DFT results

formula, space group, system, expt., functional, remark, result
Cr5Si3, "I4/mcm, tetragonal", -, volume 12.18 Å³/atom (diffraction), r²SCAN, -, average volume per atom 12 Å³ per atom
Ni3CuGe4, Pm, -, -, r²SCAN, -, theoretical energy band gap 0.0 eV
Hf3GaB3Sb2, P321, -, -, PBEsol, -, heat of formation -0.6 eV/atom
Mn2FeRh4Sb, I4/mmm, (112) surface, -, r²SCAN, -, specific surface energy 1.8 J/m2
Os2VGe(2 1 1), "Fm-3m, cubic", -, -, r²SCAN+rVV10, -, specific surface energy 2.5 J/m2
Y3ThN4, "Pm-3m, cubic", -, -, r²SCAN, -, heat of formation -1.9 eV/atom
Bi2Mg15Cd8Se23, "P1, triclinic", -, -, HSEsol, -, theoretical energy band gap 1.2 eV
Li6PbZnF12, "R-3, rhombohedral", -, -, r²SCAN+rVV10, -, average volume per atom 11 Å³ per atom
Zn3Ge7P6, "I-43m, cubic", -, -, r²SCAN, -, heat of formation -0.2 eV/atom
RhBiSb, P21/c, (001) surface, -, r²SCAN+rVV10, -, WF 4.5 eV
LuSI, Pmmn, (001) surface, -, r²SCAN, -, specific surface energy 0.0 J/m2
Mg3WO6, R-3, (12-32) surface, -, r²SCAN, -, specific surface energy 1.2 J/m2
Y16Bi15Te17, "P-42m, tetragonal", -, -, r²SCAN+rVV10, -, bulk modulus B 63 GPa
Sr2SnS3, "P21/m, monoclinic", -, -, HSE06+D3, -, theoretical smallest direct gap 0.72 eV; theoretical band gap with SOC 0.69 eV; density 4.25 g cm⁻³; formation energy with respect to competing phases 40 meV/atom
Pd3Pt5Au4, "P-1, triclinic", -, -, PBEsol, -, bulk modulus B 222 GPa
Dy3CdO2(BH4)2Br4F, P3, (0001) surface, -, r²SCAN+rVV10, -, specific surface energy 0.1 J/m2
K8HfNb7O24(02-21), "R3m, rhombohedral", -, -, r²SCAN, -, specific surface energy 1.0 J/m2
clinopyroxene NaTiSi2O6(3 1 0), -, -, -, r²SCAN, -, specific surface energy 1.2 J/m2
Pt5Si4, "P21/m, monoclinic", -, -, r²SCAN, -, density 13.11 g cm⁻³; formation energy with respect to competing phases 19 meV/atom; cohesive energy E_c 5.93 eV/atom; DOS(E_F) 0.26 per eV per atom
Hg5In2S8, "I-4m2, tetragonal", -, -, r²SCAN+rVV10, -, density 6.51 g cm⁻³; formation energy with respect to competing phases 52 meV/atom; cohesive energy E_c 2.62 eV/atom
SrRuIn4, "Pmma, orthorhombic", -, -, r²SCAN, -, bulk modulus B 61 GPa
La3ScO, "Pm-3m, cubic", -, -, r²SCAN+rVV10, -, bulk modulus B 60 GPa
Al15GeTe8S16(1 1 1), "Cm, monoclinic", -, -, r²SCAN+rVV10, perhaps lowered by a distortion, specific surface energy 0.7 J/m2
Sc2Si9C9O4, "P3m1, trigonal", -, -, r²SCAN+rVV10, -, average volume per atom 11 Å³ per atom
LaYAl2O6, "Pbcm, orthorhombic", -, -, r²SCAN, -, magnetic moment 0.0 μ_B/atom
BaTiO3, P-1, -, -, HSEsol, -, magnetic moment 0.0 μ_B/atom
ScCu24Al7, "Pm-3m, cubic", -, -, r²SCAN, -, G 40 GPa; modulus of elasticity 109 GPa
NiPd2AlSi2, "Pnma, orthorhombic", -, -, r²SCAN, -, average volume per atom 14 Å³ per atom
NaSr2IrO6, "P21/c, monoclinic", -, -, r²SCAN, -, density 6.02 g cm⁻³; formation energy with respect to competing phases -13 meV/atom; cohesive energy E_c 4.84 eV/atom
Mg2B3, "R-3m, rhombohedral", -, -, r²SCAN, -, bulk modulus B 124 GPa
ZnIn4Al2SiP8(1 0 -1), "P2, monoclinic", -, -, r²SCAN+rVV10, may be polar, specific surface energy 1.0 J/m2
Ca4Cu3Ga, Pm, -, -, r²SCAN, -, density 3.57 g cm⁻³; formation energy with respect to competing phases 19 meV/atom; cohesive energy E_c 3.06 eV/atom; DOS(E_F) 0.55 per eV per atom